We ran r2SCAN on DyCd3 [Cmcm] and found that its shear modulus is 26 GPa and its Young's modulus is 70 GPa.

We ran r2SCAN+rVV10 on Hf6Pd7Al16 [Fm-3m] and found that its shear modulus is 91 GPa and its Young's modulus is 227 GPa.

We ran r2SCAN on Fe3Pt4Al [Pmmm] and found that its shear modulus is 82 GPa and its Young's modulus is 218 GPa.

When half-Heusler TiPtSn is calculated with r2SCAN, the shear modulus is 63 GPa and the Young's modulus is 166 GPa.

Experimentally, Nb3Sn (A15, Pm-3n) has a Young's modulus of 130 GPa (polycrystal, 300 K, reacted layer, about 1-2 at.% Cu, slightly Sn-poor, vibrating reed). We ran r2SCAN on Nb3Sn [P42/n] and found that its shear modulus is 33 GPa and its Young's modulus is 94 GPa.

When Ti3Co2Ga3 [P4/mmm] is calculated with r2SCAN, the shear modulus is 62 GPa and the Young's modulus is 162 GPa.

We ran r2SCAN on Zr2AlSi [Amm2] and found that its shear modulus is 80 GPa and its Young's modulus is 200 GPa.

We ran PBEsol on Y2Sc3Rh2 [C2/m] and found that its shear modulus is 26 GPa and its Young's modulus is 69 GPa.

We ran r2SCAN on NaPd6Si4 [P-6m2] and found that its shear modulus is 48 GPa and its Young's modulus is 130 GPa.

We ran r2SCAN+rVV10 on Cd(SH)Cl [P6_3mc] and found that its shear modulus is 7 GPa and its Young's modulus is 19 GPa.

We ran r2SCAN on La3DyC8 [P4/mmm] and found that its shear modulus is 31 GPa and its Young's modulus is 85 GPa.

We ran r2SCAN+rVV10 on Zr4O5N2 [I4cm] and found that its shear modulus is 117 GPa and its Young's modulus is 301 GPa.

We ran r2SCAN on Co4Zn [I4/m] and found that its shear modulus is 79 GPa and its Young's modulus is 207 GPa.

We ran r2SCAN on Ba2Ta15O32 [R-3] and found that its shear modulus is 79 GPa and its Young's modulus is 201 GPa.

As measured, Sr2RuO4 (I4/mmm) has a shear modulus of 66.79 GPa (single crystal, 295 K). When layered perovskite Sr2RuO4 [I4/mmm] is calculated with r2SCAN, the shear modulus is 78 GPa and the Young's modulus is 199 GPa.

When SiSe [Pnma] is calculated with r2SCAN+D4, the shear modulus is 18 GPa and the Young's modulus is 43 GPa.